Calculated properties

Compound & Symmetry & System & Method & Remark & Result & experiment \\
\hline
Cd3SeTe2 & P3m1, no. 156 & [1-100] axis strained uniaxially by +1% & GGA-PBEsol & doubtful: it includes the strain energy of another functional's geometry & elastic strain energy 1.922 meV/atom & - \\
YInN2 & R-3m & - & GGA-PBEsol & - & mean atomic volume 13.5 Å3/atom & - \\
LaYAl2O6 & R32, no. 155 & [0001] axis strained uniaxially by -0.8% & MACE-MPA-0+D3(BJ) (machine-learned potential) & - & elastic strain energy 0.742 meV/atom; uniaxial stress (tension positive) -2.839 GPa & - \\
LiC & Immm & +4.5% biaxial strain in the (001) plane, other dimensions held & PBE+D3(BJ) & - & elastic strain energy 18.43 meV/atom; ⟨σ_∥⟩ (tension positive) 5.278 GPa & - \\
In2SeS & R3m & +2.25% biaxial strain in the (0001) plane, other dimensions held & PBE+D3(BJ) & - & mean nearest-neighbour (NN) spacing 2.622 angstrom; smallest first-neighbour distance of indium 2.580 angstrom; distance from In to its farthest first-shell neighbor 2.810 angstrom & - \\
InGa5P3As3 & Pm, no. 6 & [001] axis strained uniaxially by +3% & GGA-PBEsol & - & mean atomic volume 22.5 Å3/atom & - \\
In2AlGaO6 & R3 & at 3 GPa & GGA-PBEsol & - & volume change -1.652 % & - \\
LiCaHSiO4 & P21 & - & rSCAN & - & conduction-band effective mass 0.50 mₑ & - \\
ordered Ta0.5Nb0.5C & R-3m, no. 166 & +2.25% isotropic strain within the (0001) plane & GGA-PBEsol & - & mean atomic volume 11.3 Å3/atom & - \\
Ga2AlAs3 & P3m1 & - & MACE-MPA-0+D3(BJ) (machine-learned potential) & - & elastic modulus C44 31.42 GPa & - \\
ScVNb2O8 & C222 & on the lattice of ScAlNb2O8 & r²SCAN & - & net spin moment 0.16 μ_B/atom & - \\
W2MoO9 & Cmmm, no. 65 & [010] axis strained uniaxially by +1% & GGA-PBEsol & doubtful: the gap is so narrow that the bands may be inverted & conduction-band effective mass 0.22 mₑ & - \\
GeSSe & P1, no. 1 & - & PBE+D3(BJ) & - & conduction-band effective mass 0.75 mₑ & - \\
CaCuOSe & Cmcm & - & GGA-PBE & - & mean atomic volume 16.7 Å3/atom & - \\
bismuth oxybromide (BiOBr) & P4/nmm, no. 129 & keeping the BiOCl lattice & PBE0@PBE & - & computed minimum direct energy gap 4.003 eV & unstrained BiOBr (P4/nmm): smallest direct gap 3.0 eV (293 K, optical absorption) \\
RuIn3 & P42/mnm, no. 136 & +2.4% isotropic strain within the (001) plane & r²SCAN & - & strain along the (001) plane normal -2.720 % & - \\
BaAu2Se2 & I4/mmm, no. 139 & - & GGA-PBEsol & - & mean atomic volume 23.4 Å3/atom & - \\
Ta2WCo9 & R3m, no. 160 & - & MACE-MPA-0 (machine-learned potential) & - & bulk modulus K 243 GPa & - \\
cubic barium chloride & - & - & GGA-PBE & - & Hill shear modulus 11.60 GPa; Young's modulus E in the Hill approximation 30.73 GPa; elastic modulus C11 50.90 GPa; elastic modulus C12 18.37 GPa; elastic modulus C44 9.23 GPa & - \\
LiSbS2 & R-3m, no. 166 & [11-20] axis strained uniaxially by +1% & GGA-PBEsol & - & elastic strain energy 0.481 meV/atom; uniaxial stress (tension positive) 0.887 GPa & - \\
In2Al & I4/mmm, no. 139 & - & GGA-PBE & - & lattice constant a 3.256 angstrom; cell parameter along the c axis 13.60 angstrom; crystallographic density D_x 5.911 g/cm³; mean nearest-neighbour (NN) spacing 3.117 angstrom & - \\
Fe2Co7Mn & P3m1 & - & PET-OMat-S (machine-learned potential) & - & elastic modulus C44 70.90 GPa; isotropic Poisson ratio (VRH) 0.117; longitudinal wave speed c_L in a polycrystal 4.565 km s⁻¹; S-wave velocity of the polycrystalline material 3.006 km s⁻¹; Debye temperature from elastic wave velocities 444.3 K & - \\
Mg2AuCd & Fm-3m, no. 225 & - & GGA-PBEsol & - & elastic modulus C44 52.31 GPa; isotropic Poisson ratio (VRH) 0.349 & - \\
Co2Cu2Al & Imm2, no. 44 & [100] axis strained uniaxially by -0.5% & GGA-PBEsol & - & mean atomic volume 11.3 Å3/atom & - \\
ordered Mg0.8Hg0.2Te & Imm2, no. 44 & - & GGA-PBE & - & wavenumber of the lowest-lying optical phonon at the Brillouin zone centre (negative if imaginary) 23.77 cm-1; ε_∞ (isotropic average) 6.706; orientationally averaged refractive index in the long-wavelength limit 2.590 & - \\
CSi9 & Cm, no. 8 & - & r²SCAN & - & mean atomic volume 17.8 Å3/atom & - \\
NbS2Cl2 & C2/m, no. 12 & [100] axis strained uniaxially by -0.8% & LDA & - & computed minimum direct energy gap 1.050 eV & - \\
PbSn4Se5 & I4/mmm & +2.25% uniaxial strain along [100] & GGA-PBEsol & - & cell parameter along the c axis 29.88 angstrom; crystallographic density D_x 6.658 g/cm³; distance from Se to its farthest first-shell neighbor 3.047 angstrom; avg. transverse strain ε_T -0.816 % & - \\
Na2CO3 & C2/m & +1% uniaxial strain along [001] & GGA-PBEsol & - & lattice constant a 8.832 angstrom; lattice parameter b 5.282 angstrom; cell parameter along the c axis 6.074 angstrom; crystallographic density D_x 2.548 g/cm³; mean nearest-neighbour (NN) spacing 1.677 angstrom; smallest first-neighbour distance of carbon 1.296 angstrom & Na2CO3 (C2/m): a = 8.905, b = 5.237, c = 6.045 Å (on the paper's own axes); unstrained Na2CO3 (C2/m): density 2.5 g/cm³ (298 K) \\
NiSi2 & Fm-3m & +3% biaxial strain in the (001) plane & AM05 & - & DOS within ~0.2 eV of E_F 0.294 states/eV per atom; mean Fermi speed 6.541 10⁵ m/s; elastic strain energy 10.54 meV/atom; ⟨σ_∥⟩ (tension positive) 4.223 GPa & - \\
Ir2PtNiSi4 & Pm, no. 6 & -2% isotropic strain within the (100) plane & r²SCAN & - & DOS within ~0.2 eV of E_F 0.238 states/eV per atom; elastic strain energy 14.03 meV/atom; ⟨σ_∥⟩ (tension positive) -8.032 GPa & - \\
Ag2V3S6Te & P-62m, no. 189 & - & r²SCAN & - & lattice constant a 5.532 angstrom; cell parameter along the c axis 8.038 angstrom; crystallographic density D_x 5.368 g/cm³; mean nearest-neighbour (NN) spacing 2.399 angstrom & a = 5.535, c = 8.025 Å (293 K, X-ray diffraction) \\